r²SCAN predicts that orthorhombic MnFePd3Ni3 (Amm2) (remark: doubtful: it includes the strain energy of another functional's geometry) has a ΔHf of -0.18 eV atom⁻¹. PBEsol+D3 predicts that a two-dimensional structure of CdI2 (biaxial in-plane strain ε = +3%) has an ionization potential of 6.28 eV. GFN1-xTB (tight binding) gives tetragonal Sn2Si3Ge5 (I-4m2) (biaxial ε∥ = -2.4%, (001) plane) an elastic strain energy of 8.837 meV per atom and a mean in-plane stress (negative in compression) of -2.423 GPa. GW (G0W0 from LDA) predicts that zinc-blende AlN has a calculated direct band gap of 5.773 eV. Experiment gives AlN (F-43m) a smallest direct gap of 5.93 eV (film, spectroscopic ellipsometry). GGA-PBE predicts that BaNi2PAs (P4mm) (-1.6% uniaxial strain along [110]) has a total magnetic moment per atom of 0.10 μB per atom. PET-OMat-S (machine-learned potential) predicts that monoclinic PtPdGeSi (Pm) (+2.4% uniaxial deformation along [100]) has an elastic strain energy of 2.763 meV per atom and a uniaxial normal stress (compression negative) of 2.221 GPa. GGA-PBEsol predicts that ZrPtGe (F-43m) has a lowest zone-center optical phonon frequency (negative if imaginary) of 178.5 cm-1. PET-MAD-S 1.6 (machine-learned potential) gives wurtzite GaAs (remark: without LO-TO splitting) a top zone-centre optical mode of 260 cm-1. Measurements on GaAs (P63mc) find a highest zone-centre phonon of 267 cm⁻¹ (nanostructure, Raman scattering at room temperature). GGA-PBEsol predicts that trigonal InGa2N3 (P3m1) has a V/N of 12.7 Å3/atom. PBEsol+D3 gives t-Te (+1.5% (0001) biaxial strain, out-of-plane dimension fixed) (remark: doubtful: the gap is so narrow that the bands may be crossed or inverted) a calculated direct band gap of 0.044 eV. As measured, unstrained Te (P3221) has a band gap of 0.33 eV. PET-OMat-S (machine-learned potential) gives a two-dimensional structure of ZrSnSe4 an average in-plane Young's modulus of the sheet of 45.97 N/m. GGA-PBEsol predicts that triclinic Na2SnSe3 (P-1) (remark: doubtful) has a hole eff. mass (directional harmonic avg.) of 2.442 m₀. GGA-PBEsol predicts that tetragonal BaPbHf2O6 (P4/mmm) has a VRH shear modulus G of 98.06 GPa, a modulus of elasticity (Hill average) of 248.8 GPa, a c11 of 352.1 GPa, a c12 of 94.05 GPa and a c13 of 90.14 GPa. rev-vdW-DF2 predicts that monoclinic Sn4SSe3 (Pm) (+1% uniaxial deformation along [001]) has a cell length a of 4.430 Å, a cell parameter along the b axis of 4.153 Å, a c of 11.70 Å, a density of 5.738 g/cm³, an average nearest-neighbor distance of 2.743 Å and a minimum first-shell distance around Sn of 2.640 Å. GGA-PBEsol gives Hf3ZrO8 (P-42m) (-1% uniaxial strain along [001]) an elastic strain energy of 1.044 meV per atom and a uniaxial normal stress (compression negative) of -3.178 GPa. PET-OMat-S (machine-learned potential) gives tetragonal ScAg2 (I4/mmm) (remark: without LO-TO splitting) a top zone-centre optical mode of 203 cm-1. GGA-PBEsol predicts that In3PAsSb (Imm2) has a V/N of 29.2 Å3/atom. GGA-PBEsol predicts that rhombohedral Sn4GeSi3 (R3m) has a D(E) averaged from about 0.2 eV below to about 0.2 eV above EF of 0.212 states/eV per atom. GGA-PBEsol gives calcio-olivine (Ca2SiO4) a hole eff. mass (directional harmonic avg.) of 3.572 m₀. DFT-LDA predicts that monoclinic V4S3Se3Te2 (Pm) has a calculated E_gap of 0.00 eV. WC gives HgZnS2 (P63mc) (+1.6% uniaxial strain along [11-20]) a lowest zone-center optical phonon frequency (negative if imaginary) of 19.37 cm-1. GGA-PBE gives tetragonal YLuGa2O6 (I-42m) (at a pressure of 7.5 GPa) a cell length a of 5.308 Å, a c of 7.584 Å, a density of 7.761 g/cm³, an average nearest-neighbor distance of 2.004 Å, a minimum first-shell distance around Ga of 1.896 Å and a longest Ga bond length in the first coordination shell of 1.962 Å. GGA-PBEsol predicts that orthorhombic K2TaNbO6 (Pmm2) has a ΔHf of -2.70 eV atom⁻¹. GFN1-xTB (tight binding) predicts that SiGe (R3m) has a V/N of 23.1 Å3/atom.